NiFePBr, 2D sheet by LDA (remark: doubtful) → work function 4.86 eV
Ba4EuTi2N6 (P-1) by PBE+U → net moment 0.54 μB/atom
Li2TiWO6 (R3), pressure: 6 GPa by PW91 → volume 10.2 Å³/atom
Y5Al3N8 (C2/m) by r²SCAN → density 5.166 g/cm³, mean distance to the nearest neighbour 2.100 Å, lattice constant a 11.18 Å, lattice constant b 6.900 Å, lattice constant c 5.515 Å, β of the conventional cell 105.5 °
anatase-type SnO2 (I4_1/amd), +1% axial strain in the [001] direction by LDA → volume 13.5 Å³/atom; vs experiment: unstrained SnO2 (P42/mnm): volume = 11.92 Å³/atom (diffraction)
Ga2AlP2As (P3m1) by PET-OMAD-S (machine-learned potential) → volume 21.0 Å³/atom
anatase IrO2 by r²SCAN → energy of formation -0.63 eV/atom; vs experiment: IrO2 (P42/mnm): formation enthalpy = -243 kJ/mol (298 K, Barin thermochemical tables)
LiMg2Pt (Fm-3m), +1% biaxial strain in the (001) plane by r²SCAN → volume 16.5 Å³/atom